compound; symmetry; system; functional; remark; result; lab value
Hf2Ti2CN3; P4/mmm; O substituting for C, 1 in 4; DFT-PBEsol; -; average DOS within approximately ±0.4 eV of the Fermi level 0.365 states/eV per atom; -
Fr2Se (110) surface; Fm-3m, cubic; 6.0 Å slab; hybrid DFT (HSE06); -; valence band maximum below the vacuum level 3.30 eV; -
HgZnSe2; Pmn21, orthorhombic; neutral missing Zn atom (V(Zn)), supercell size: 32 atoms, reference: pure elements; DFT-PBEsol; -; ΔEf 2.75 eV; -
Cs4HCl2Br; P2/m, monoclinic; neutral missing Cs atom (V(Cs)) (next to 1 Br, 3 Cl and 2 H), cell size N_atoms = 32; DFT (r2SCAN); -; "net spin magnetic moment per cell 1 Bohr magnetons; largest local magnetic moment (spin contribution) 0.314 Bohr magnetons"; -
HgZn4STe4; Cm, monoclinic; -; DFT (r2SCAN); -; "unit-cell parameter a 7.419 Å; b-axis lattice constant 4.293 Å; unit-cell edge length c 17.75 Å; density 5.959 g/cc; average nearest-neighbor distance ⟨dNN⟩ 2.576 Å; avg. distance from Hg to its 4 NNs 2.776 Å"; -
Y6Se2S3; P-1, triclinic; neutral missing Y atom (V(Y)) (next to 3 S and 3 Se), cell size N_atoms = 33; DFT-PBEsol; doubtful: it relaxed to a cell whose proportions differ from the given one's by over 8%; average DOS within approximately ±0.4 eV of the Fermi level 0.588 states/eV per atom; -
LiRh4GaO8; F-43m, cubic; neutral Rh on the Ga site (Rh(Ga)), supercell size: 56 atoms, reference: pure elements; r²SCAN+rVV10; -; ΔEf 4.27 eV; -
PtNi5Al6; Pmmm, orthorhombic; neutral missing Ni atom (V(Ni)) (site 3 of 3), cell size N_atoms = 24; DFT (r2SCAN); -; average DOS within approximately ±0.4 eV of the Fermi level 0.387 states/eV per atom; -
Ba2OsH6 (111) surface; Fm-3m, cubic; 9.2 Å slab; rVV10; doubtful: it includes the strain energy of another functional's geometry; surface formation energy 0.54 J/m2; -
Y5Cu4Ga; P4/mmm; (110) surface, 7.3 Å film; DFT (LDA); -; computed energy gap 0.00 eV; -
Mn2Zn5; C2/c, monoclinic; -; PBEsol+DMFT; not the ground state; "largest persistent d-electron local moment in the paramagnet 3.114 Bohr magnetons; instantaneous d-shell moment (maximum over sites) 3.317 Bohr magnetons"; -
hcp Er; -; -; DFT (LDA); -; magnetic moment per atom 2.26 μB/atom; saturation moment per atom 9.1 μB (low-temperature saturation magnetization)
NbVO5; P-1, triclinic; -; SevenNet-0+D3(BJ) (machine-learned potential); -; mean atomic volume 11.3 Å3/atom; -
TaMo6 (100) surface; I4/mmm, tetragonal; 6.3 Å slab; EAM (force field); -; surface formation energy 2.48 J/m2; -
Ta4Mo5; I4/mmm, tetragonal; Nb atom occupying a Ta lattice site (Nb(Ta)), substituted fraction x = 1/12; hybrid DFT (HSE06); -; energy of substitution 0.07 eV; -
Cd6S2Se3Te (10-10) surface; P31m, trigonal; 12.9 Å slab; hybrid DFT (HSE06); -; "average nearest-neighbor distance ⟨dNN⟩ 2.567 Å; separation of the film's two opposite outermost atomic planes 11.35 Å; shortest interatomic contact 2.451 Å"; -
PtNi2Si3; R3m, rhombohedral; neutral missing Si atom (V(Si)) (site 1 of 3), cell size N_atoms = 24; DFT (r2SCAN); -; "average displacement of first-nearest-neighbor atoms away from the defect site 0.000 Å; maximum change in position of a host atom 0.169 Å"; -
SrMgAgSn2; I-4m2; (100) surface, 13.8 Å film; DFT-PBEsol; -; surface formation energy 0.83 J/m2; -
CsRbPb2Br6; P4/mmm; -; DFT-PBEsol; -; "hole eff. mass (directional harmonic avg.) 0.134 m0; excess enthalpy over a mechanical mixture of Pm-3m CsPbBr3 and Pm-3m RbPbBr3 -0.040 meV per atom"; -
BaTiO3; C2/m, monoclinic; -; GAM; -; computed energy gap 3.70 eV; BaTiO3 (perovskite): band gap 3.2 eV (approximate, undoped)
ZnHg2Te3; Cmc21, orthorhombic; -; PBEsol+D3; doubtful: it includes the strain energy of another functional's geometry; excess enthalpy over a mechanical mixture of P63mc ZnTe and P63mc HgTe -7.639 meV per atom; -
SnTeS4; -; neutral Te-on-S antisite (next to 1 Sn and 2 Te) in a sheet, 36-atom cell, from the pure elements; PET-OMAD-S (machine-learned potential); -; ΔEf 0.34 eV; -
Ca2SnS4; Pbam; (100) surface, 17.6 Å film; sX-LDA; -; computed energy gap 1.00 eV; bulk Ca2SnS4 (orthorhombic): band gap 2.32 eV
Na2Li2PbSb2; -; (10-11) film, about 8 Å thick (on the ordered crystal's own axes), with Cu for the outermost Li; DFT (r2SCAN); -; valence band maximum below the vacuum level 3.98 eV; -